DFT results

| formula | space group | theory | average volume per atom [Å³ per atom] | experimental value |
|---|---|---|---|---|
| TeO3 | Cmcm | r2SCAN+rVV10 | 12.7 | TeO3 (R-3c): volume = 11.27 Å³/atom (diffraction) |